Calculated properties

Task: estimate the r2SCAN result for C49-TiSi2 (-1% (100) biaxial strain).
Answer: length of lattice vector a 3.549 angstrom, cell parameter along the b axis 13.38 angstrom, unit-cell parameter c 3.529 angstrom, D_calc 4.124 g cm⁻³, mean distance to the closest neighbouring atom 2.481 angstrom and shortest Ti–X distance (X in the first shell) 2.569 angstrom
As measured, TiSi2 (Cmcm) has a = 3.55, b = 13.49, c = 3.55 Å (film, X-ray diffraction, on the paper's own axes). As measured, unstrained TiSi2 (C49, Cmcm) has a density of 3.85 g/cm³ (X-ray).

Q: What does r²SCAN+D3(BJ) give for orthorhombic SiS2?
A: The length of lattice vector a is 5.489 angstrom, the cell parameter along the b axis is 9.575 angstrom, the unit-cell parameter c is 5.512 angstrom, the D_calc is 2.114 g cm⁻³, the mean distance to the closest neighbouring atom is 2.128 angstrom and the shortest Si–X distance (X in the first shell) is 2.128 angstrom.
Experimentally, it has a = 5.564 Å (structure determination, on the paper's own axes) and a density of 2.04 g/cm³ (orthorhombic).

Task: estimate the r2SCAN result for RbO2Cl (Cmcm, No. 63) (+1% (001) biaxial strain).
Answer: length of lattice vector a 6.413 angstrom, cell parameter along the b axis 6.526 angstrom, unit-cell parameter c 7.755 angstrom, D_calc 3.129 g cm⁻³, mean distance to the closest neighbouring atom 1.921 angstrom and shortest O–X distance (X in the first shell) 1.574 angstrom

Q: What does r2SCAN give for LiNbO3-type ZnSnO3 (R3c, No. 161) (+2% (11-20) biaxial strain)?
A: The length of lattice vector a is 5.327 angstrom, the unit-cell parameter c is 14.30 angstrom, the D_calc is 6.705 g cm⁻³, the mean distance to the closest neighbouring atom is 2.008 angstrom, the shortest Sn–X distance (X in the first shell) is 2.040 angstrom and the d_max from Sn to its first coordination shell is 2.132 angstrom.
In experiments on unstrained ZnSnO3 (R3c), a = 5.262, c = 14.003 Å (powder).